{"compound": "Mo2S2SeTe", "space_group": "Pm", "system": "free-standing 2D crystal, 2L", "method": "rVV10", "cleaving energy [J/m^2]": 0.5}
{"compound": "full-Heusler TiMn2Al", "system": "(1 1 0) surface plane, 4.2 Å thick film", "method": "r2SCAN", "remark": "doubtful", "total magnetic moment per atom [μB/atom]": 1.2}
{"compound": "MgZn6Se7 (magnesium zinc selenide)", "space_group": "R3m", "system": "neutral Se vacancy defect (site 2 of 7), 42 atoms per supercell, pure elements as reference", "method": "PBEsol+D3", "remark": "doubtful: it includes the strain energy of another functional's geometry", "formation energy E_f [eV]": 3.9}
{"compound": "V5Al3", "space_group": "I4/mmm", "system": "(100) surface, 3.7 Å film", "method": "r2SCAN", "DOS within ~0.2 eV of EF [states/eV per atom]": 1.143}
{"compound": "IrSiTe", "space_group": "P21/c", "system": "(0 1 0) surface plane, 12.5 Å thick film", "method": "HSE06", "mean distance to the closest neighbouring atom [Å]": 2.414, "film thickness (nucleus to nucleus) [Å]": 11.09, "minimum distance between any two atoms [Å]": 2.257}
{"compound": "SrMg2CrN4 (strontium magnesium chromium nitride)", "space_group": "Pmn21", "method": "HISS", "remark": "doubtful", "me* [m_e]": 2.09}
{"compound": "Ba3Ti2PbO9 (barium titanium lead oxide)", "space_group": "P-3m1", "system": "neutral Ba vacancy defect (site 2 of 2), 30 atoms per supercell, pure elements as reference", "method": "SOGGA", "remark": "doubtful: it includes the strain energy of another functional's geometry", "formation energy E_f [eV]": 9.1}
{"compound": "chalcopyrite copper gallium telluride", "space_group": "I-42d", "system": "substitutional Ge impurity at the Cu site, sublattice concentration 1/16", "method": "N12", "remark": "doubtful: it includes the strain energy of another functional's geometry", "energy of substitution [eV]": 1.8}
{"compound": "intermetallic Mg3Y3Au2Ga", "space_group": "P-62m", "system": "(10-10) surface plane, 6.6 Å thick film", "method": "PBEsol", "DOS within ~0.2 eV of EF [states/eV per atom]": 1.030}
{"compound": "Pb3CdSnTe5 (lead cadmium tin telluride)", "space_group": "Cm", "system": "(0 1 0) surface plane, 6.7 Å thick film", "method": "HISS", "ionization potential [eV]": 5.0}
{"compound": "NbPtGe (niobium platinum germanide)", "space_group": "Pnma", "system": "(0 0 1) surface plane, 15.0 Å thick film", "method": "PBEsol", "theoretical VBM–CBM gap [eV]": 0.0, "measured": "bulk NbPtGe (Pnma): band gap 0 eV (metallic, no gap)"}
{"compound": "rock-salt cadmium sulfide", "system": "substitutional Ca impurity at the Cd site, sublattice concentration 1/16", "method": "GW (G₀W₀@HSE06)", "remark": "doubtful", "theoretical widest DOS gap near the Fermi level EF [eV]": 1.218, "theoretical energy of the lowest unoccupied state relative to the highest occupied state [eV]": 1.218, "measured": "undoped CdS (phase not stated): band gap 2.4 eV (direct, bulk)"}
{"compound": "Ag4TeO5", "space_group": "I4/m", "system": "(0 0 1) surface plane, 3.9 Å thick film", "method": "r2SCAN", "surface energy σ [J/m^2]": 0.6}
{"compound": "Hf5Ge3 (hafnium germanide)", "space_group": "P63/mcm", "system": "substitutional In impurity at the Ge site, sublattice concentration 1/12", "method": "r2SCAN", "unit-cell parameter a [Å]": 7.989, "cell parameter along the c axis [Å]": 5.556, "mean dopant-site bond length (CN = 11) [Å]": 2.975, "volume change per atom [%]": 1.325}
{"compound": "WSnS2Se2", "space_group": "Cm", "system": "free-standing 2D crystal, 1 layer thick", "method": "r²SCAN+rVV10", "E_form [eV atom⁻¹]": -0.3}
{"compound": "Hg4SSe3", "space_group": "Pmn21", "system": "Te substituting for Se (site 2 of 2), 1 in 12", "method": "M08-SO", "remark": "doubtful: the k-mesh, or the interpolation on it, may be too coarse", "theoretical widest DOS gap near the Fermi level EF [eV]": 2.076, "theoretical energy of the lowest unoccupied state relative to the highest occupied state [eV]": 2.076}
{"compound": "Y2NO", "space_group": "R-3m", "method": "HSE06", "DOS within ~0.4 eV of EF [states/eV per atom]": 0.215}
{"compound": "hafnium oxide", "space_group": "P42/nmc", "system": "substitutional Fe impurity at the Hf site, sublattice concentration 1/16", "method": "r²SCANh", "theoretical widest DOS gap near the Fermi level EF [eV]": 1.853, "theoretical energy of the lowest unoccupied state relative to the highest occupied state [eV]": 1.853, "total magnetic moment per cell [μ_B]": 4, "highest spin moment of any atom [μ_B]": 3.354, "measured": "undoped HfO2 (monoclinic, P21/c): band gap 5.7 eV"}
{"compound": "BeO", "space_group": "P42/mnm", "system": "Pt substituting for Be, 12.5% Pt", "method": "PBEsol", "remark": "doubtful", "highest spin moment of any atom [μ_B]": 0.883}
{"compound": "AlB4P3As2", "space_group": "R3m", "system": "substitutional Sb impurity at the P site (site 1 of 3), sublattice concentration 1/12", "method": "HSE06", "theoretical widest DOS gap near the Fermi level EF [eV]": 1.105, "theoretical energy of the lowest unoccupied state relative to the highest occupied state [eV]": 1.105}
{"compound": "indium sulfide", "space_group": "Cm", "system": "free-standing 2D crystal, 2L", "method": "mTASK", "remark": "doubtful", "EA [eV]": 4.4}
{"compound": "Ta2PTe7I2", "space_group": "P1", "system": "pair in the close arrangement", "method": "OFR2", "remark": "doubtful: it includes the strain energy of another functional's geometry", "pair interaction energy E_int (negative values indicate attraction) [eV]": -0.536}
{"compound": "Ti4PdS8 (titanium palladium sulfide)", "space_group": "I-4m2", "system": "(1 1 0) surface plane, 9.9 Å thick film", "method": "r2SCAN", "remark": "doubtful", "electron work function [eV]": 5.5}
{"compound": "VW4O12 (vanadium tungsten oxide)", "space_group": "I4/mmm", "system": "neutral vanadium interstitial, 34 atoms per supercell, pure elements as reference", "method": "r2SCAN", "formation energy E_f [eV]": -0.7}
{"compound": "K2B2Se7", "space_group": "P-1", "system": "neutral Se-on-B antisite, 44 atoms per supercell, pure elements as reference", "method": "PBEsol", "formation energy E_f [eV]": 2.1}
{"compound": "Cu2O", "space_group": "Cmcm", "system": "(100) surface, 5.5 Å film", "method": "vdW-DF3-opt2", "EA [eV]": 4.8, "measured": "Cu2O (cuprite, Pn-3m): electron affinity 3.2 eV"}
{"compound": "B6As5Sb", "space_group": "Pm", "system": "substitutional Ga impurity at the B site (site 6 of 6), sublattice concentration 1/24", "method": "r2SCAN", "theoretical widest DOS gap near the Fermi level EF [eV]": 1.044, "theoretical energy of the lowest unoccupied state relative to the highest occupied state [eV]": 1.044}
{"compound": "UBiTe (uranium bismuth telluride)", "space_group": "P4/nmm", "system": "(1 0 0) surface plane, 10.9 Å thick film", "method": "PBEsol", "electron work function [eV]": 3.9}
{"compound": "intermetallic Ti5NbCo6", "space_group": "C2/m", "system": "substitutional Ir impurity at the Co site (next to 5 Co, 2 Nb and 6 Ti), sublattice concentration 1/12", "method": "BEEF-vdW", "remark": "doubtful: it includes the strain energy of another functional's geometry", "energy of substitution [eV]": -0.9}
{"compound": "intermetallic ZrTa5Ru6", "space_group": "P2/m", "method": "PBEsol", "theoretical VBM–CBM gap [eV]": 0.0}
{"compound": "Ca2Zn2In", "space_group": "P4/mbm", "system": "Sn substituting for In, 1 in 6", "method": "OFR2", "remark": "doubtful: it includes the strain energy of another functional's geometry", "energy of substitution [eV]": -0.3}
{"compound": "SrAuF4 (strontium gold fluoride)", "space_group": "I4/mcm", "system": "neutral Sr vacancy defect, periodic cell with 24 atoms", "method": "r2SCAN", "avg. 1NN radial relaxation around the defect (+ outward, − inward) [Å]": 0.240, "greatest distance moved by any host atom [Å]": 0.300}